First-principles data

When unstrained NaBiTi2O6 (alloy, R3c) is measured, the band gap is 3.26 eV (diffuse reflectance). NaBiTi2O6 (Imm2) (on the lattice of NaBiHf2O6) was studied in sX-LDA, where its calculated electronic band gap equals 4.06 eV.
PtIr (Pmmn, No. 59) was studied in HSEsol, where its calculated electronic band gap equals 0.00 eV.
Mo<sub>3</sub>WIr<sub>2</sub>Cu<sub>2</sub> (C222, No. 21) was studied in HSE06, where its calculated electronic band gap equals 0.00 eV.
Within GW (G0W0@r2SCAN), Mg<sub>3</sub>HgSSe<sub>3</sub> (Amm2, No. 38) is found to have a calculated electronic band gap of 2.59 eV.
ScZnPO (P4/nmm, No. 129) (cell parameters taken from YZnPO) was studied in HSE06, where its calculated electronic band gap equals 1.26 eV.
Ba4S3Se (Pm-3m) (on the lattice of Sr4S3Se) was studied in HISS+SOC, where its calculated electronic band gap equals 2.71 eV.
TaNTe (R-3m, No. 166) was studied in revTPSS, where its calculated electronic band gap equals 0.00 eV.
CsRbIn<sub>2</sub>O<sub>4</sub> (I-4, No. 82) was studied in r2SCANh, where its calculated electronic band gap equals 3.12 eV.
K4InI3Br2 (C2/m) was studied in DD-r2SCANH, where its calculated electronic band gap equals 4.63 eV.
Within HSE06, La<sub>3</sub>MoO<sub>6</sub> (R-3, No. 148) (remark: not the ground state) is found to have a calculated electronic band gap of 2.54 eV.
Within HSE06, ScRhPt₂ (P4/mmm) (under uniaxial strain of -2% in the [100] direction) is found to have a calculated electronic band gap of 0.00 eV.
Hf2N2O (I4/mmm) was studied in CAM-B3LYP, where its calculated electronic band gap equals 6.03 eV.